Calculated properties

crystal; space group; system; theory; remark; result; experiment
TiTaNiAl5; P4/mmm; -; HSE06; -; magnetic moment per atom 0.34 μB per atom; -
indium(III) arsenide (InAs); P-6m2, no. 187; -; r2SCAN; -; formation energy per atom 0.33 eV per atom; InAs (F-43m): formation enthalpy -0.304 eV/atom (298 K)
tantalum arsenide (TaAs); P6_3/mmc, no. 194; -; r2SCAN; -; "density 9.862 g cm⁻³; mean nearest-neighbor separation 2.538 Å; lattice constant a 4.396 Å; c-axis lattice parameter 5.149 Å; As-site bond length averaged over the 5 nearest neighbours 2.553 Å"; -
Fe2RuV; P4/mmm, no. 123; -; PBEsol+SOC; -; magnetic moment per atom 0.55 μB per atom; -
Au9MnNb2; P4/mmm, no. 123; -; r2SCAN; doubtful; V/N 17.8 Å3/atom; -
chromium monoxide (CrO); P4_2/mmc, no. 131; under biaxial strain of -2.4% in the (001) plane, other dimensions fixed; PBEsol+DMFT; -; "largest screened d-shell local moment in the paramagnetic phase 3.678 μB; max. d-shell μ_inst 3.777 μB"; -
MoTa7; P4/mmm, no. 123; (001) biaxial strain, ε = +1%; PBEsol; doubtful; energy difference ΔE with respect to the unstrained lattice 2.664 meV/atom; -
VNb3Se8; P-6m2, no. 187; -; r2SCAN+D3(BJ); -; "DOS within ~0.4 eV of EF 0.360 states/eV per atom; spin polarization P close to the Fermi level -26.34 %; isotropic shear modulus μ (Hill approximation) 26.81 GPa; Young's modulus (Voigt–Reuss–Hill average) 66.83 GPa; elastic constant C11 146.7 GPa; elastic constant C12 47.10 GPa"; -
t-lanthanum vanadate; -; -; DD-r2SCANH; -; calculated VBM–CBM gap 5.59 eV; LaVO4 (P21/c): optical gap 3.4 eV (roughly, from a Tauc plot that assumes an indirect gap, at room temperature, by diffuse reflectance, on a polycrystal)
C12H12S4; P2_1/c, no. 14; P = 2 GPa; LDA; -; hole conductivity effective mass (directional harmonic mean) 0.628 mₑ; -
carbon dioxide (CO2); Pbcn, no. 60; -; DD-r2SCANH+SOC; -; calculated VBM–CBM gap 12.08 eV; -
hexagonal ZrO; P-62m; at 15 GPa; HSE12s; -; calculated VBM–CBM gap 0.00 eV; -
Ru4Zr2TiGe2Si2; Immm, no. 71; -; r2SCAN+D3(BJ); -; V/N 15.5 Å3/atom; -
Co5Cu3; Pmm2, no. 25; -; BEEF-vdW; -; "DOS within ~0.2 eV of EF 0.895 states/eV per atom; spin polarization P close to the Fermi level -64.31 %; maximum atom-resolved spin moment 1.635 μB"; -
Ba3ZnAs2O; P4/mmm; -; r2SCAN; -; CBM effective mass 0.49 mₑ; -
C11H17NO3; P1, no. 1; ε_[001] = +0.75%, uniaxial; r2SCAN+D3(BJ); doubtful; hole conductivity effective mass (directional harmonic mean) 4.514 mₑ; -
Lu4Co2Sn5; C2/m; -; r2SCAN; -; average first-shell bond length around the Lu site 3.335 Å; -
dicobalt carbide (Co2C); P-31m, no. 162; lattice fixed to that of Co2N; MS0; -; calculated VBM–CBM gap 0.00 eV; -
Al3Pt2; P-3m1, no. 164; ε_[11-20] = +1%, uniaxial; BLYP; -; DOS within ~0.2 eV of EF 0.175 states/eV per atom; -
AlAg3La2; Fmmm, no. 69; -; MS-PBEl; -; DOS within ~0.4 eV of EF 0.772 states/eV per atom; -
HgSrBaGe; F-43m, no. 216; lattice fixed to that of BaSrHgSn; BEEF-vdW; -; "longitudinal acoustic velocity (polycrystalline average) 2.569 km/s; transverse acoustic velocity vT in polycrystalline form 1.577 km/s; Debye temperature ΘD from the average sound velocity 156.2 K"; -
WCl3Br; C2/m, no. 12; P = 1.5 GPa; r2SCAN+D3(BJ); -; calculated VBM–CBM gap 0.26 eV; -
AlGa5P2Sb4; C2, no. 5; (001) biaxial strain, ε = -0.8%; PBEsol; -; CBM effective mass 0.06 mₑ; -
Hf5C4O; Immm, no. 71; -; PBEsol; -; incompressibility 242 GPa; -
GaAu5P; P4/mmm, no. 123; -; HSEsol; -; DOS within ~0.2 eV of EF 0.280 states/eV per atom; -
Ga2Mg3O6; R3m, no. 160; -; r2SCAN+rVV10; -; calculated smallest direct gap 3.353 eV; -
PtSn3S2Se6; P2/m, no. 10; -; rev-vdW-DF2; -; formation energy per atom -0.37 eV per atom; -
RuSrBa2S6; R-3, no. 148; -; MACE-MPA-0 (machine-learned potential); without LO-TO splitting; highest Γ-point phonon frequency 352 1/cm; -
Cs2TlBiCl6; Fm-3m; -; rSCAN; -; V/N 37.2 Å3/atom; -
TiSc2O; P6_3/mmc, no. 194; (0001) biaxial strain, ε = -1%; WC; -; DOS within ~0.2 eV of EF 0.888 states/eV per atom; -
Sn2PdAg5; R3m, no. 160; -; HSE06; -; formation energy per atom -0.13 eV per atom; -
GaIrCa2O6; C2/m, no. 12; (010) biaxial strain, ε = +1.5%; PBEsol; -; "DOS within ~0.2 eV of EF 0.545 states/eV per atom; spin polarization P close to the Fermi level -34.92 %; maximum atom-resolved spin moment 0.888 μB; energy difference ΔE with respect to the unstrained lattice 4.619 meV/atom; mean in-plane stress σ∥ (positive = tensile) 4.580 GPa"; -